Calculated properties

HSE06 hybrid DFT run on InBNP (P3m1), under an applied pressure of 2.5 GPa finished: volume = 13.5 Å3/atom
DFT (PBEsol) run on HfTiZrPd (P4mm) finished: volume = 18.4 Å3/atom
HSE06 hybrid DFT run on ordered Rb0.5K0.5Br (R-3m) finished: volume = 39.7 Å3/atom
N12 run on RbK2LaBr6 (R3), -0.5% biaxial strain in the (0001) plane finished: volume = 42.1 Å3/atom
r2SCAN+rVV10 run on AgCuAl2S4 (I-42m) finished: volume = 19.5 Å3/atom
r2SCAN+SOC run on Au2In3 (P-3m1) finished: volume = 23.0 Å3/atom
DFT (PBEsol) run on ScCu2YO4 (P-3m1) finished: volume = 13.8 Å3/atom
DFT (PBEsol) run on AgPbBr3 (Pm), biaxial ε_∥ = -1.2%, (001) plane (remark: doubtful: two programs disagree under PBEsol) finished: volume = 35.4 Å3/atom
r2SCAN meta-GGA run on Rh (I4/mmm) finished: volume = 14.1 Å3/atom [experimental value: Rh (Fm-3m): volume = 13.75 Å³/atom (diffraction)]
DFT (PBEsol) run on In5N4P (R3m) finished: volume = 17.2 Å3/atom
DFT (PBEsol) run on Y5AlSb6 (R3) finished: volume = 34.4 Å3/atom
DFT (PBEsol) run on Ti2Rh3Au (P2/m) finished: volume = 14.5 Å3/atom
AM05 run on ordered Ba0.25Ca0.75Se (P4/mmm), under an applied pressure of 8 GPa finished: volume = 25.2 Å3/atom
HSE03 run on AlGa3PAsSb2 (Pm) finished: volume = 25.3 Å3/atom
HISS run on BaMnPF (P4/nmm) finished: volume = 21.8 Å3/atom [experimental value: volume = 20.75 Å³/atom (293 K, diffraction)]
SevenNet-0 (machine-learned potential) run on MnIn (P6/mmm), uniaxial strain ∥ [11-20]: +1% finished: volume = 19.8 Å3/atom
HSE06+D3(BJ) run on ZrSnPtS6 (P3m1) finished: volume = 20.0 Å3/atom
HSE06 hybrid DFT run on Mn3Ge (Fm-3m) finished: volume = 16.2 Å3/atom
r2SCAN+D4 run on BeCu2SiS4 (I-42m), biaxial ε_∥ = +1%, (100) plane finished: volume = 16.5 Å3/atom
MACE-MPA-0 (machine-learned potential) run on TaPd2 (Cmcm) (remark: doubtful) finished: volume = 16.1 Å3/atom [experimental value: TaPd2 (Immm): volume = 15.36 Å³/atom (diffraction)]
DFT (PBEsol) run on V2Mn3Al (Cmmm), uniaxial strain ∥ [100]: -0.8% (remark: doubtful) finished: volume = 11.6 Å3/atom
MS1 run on BaCa4Bi2O2 (Pmm2) finished: volume = 26.9 Å3/atom
GFN1-xTB (tight binding) run on B2PAs (P-4m2), biaxial ε_∥ = -1.5%, (100) plane finished: volume = 12.2 Å3/atom
r2SCAN meta-GGA run on KAg3SnSe4 (P-43m) finished: volume = 32.2 Å3/atom
PET-MAD-S 1.6 (machine-learned potential) run on BaScPd2Ga2 (P-3m1) finished: volume = 22.0 Å3/atom
r2SCAN meta-GGA run on Rh3Ir (Pm-3m) finished: volume = 13.8 Å3/atom
DFT (PBEsol) run on ZrAl2Ga (P4/mmm) finished: volume = 16.7 Å3/atom
vdW-DF run on Hf3RuCd2 (P4/mmm) finished: volume = 20.5 Å3/atom
DFT (PBEsol) run on Nb3VGa2C2 (P3m1) finished: volume = 13.6 Å3/atom
vdW-DF-cx run on LaPdSi (P-6m2), uniaxial strain ∥ [1-100]: +1.2% (remark: doubtful: it relaxed to a cell whose proportions differ from the given one's by over 8%) finished: volume = 21.7 Å3/atom
HSE06 hybrid DFT run on AgInGa4S4Se4 (P-42m) finished: volume = 24.5 Å3/atom
r2SCAN meta-GGA run on NbMo2W (P4/mmm) finished: volume = 16.2 Å3/atom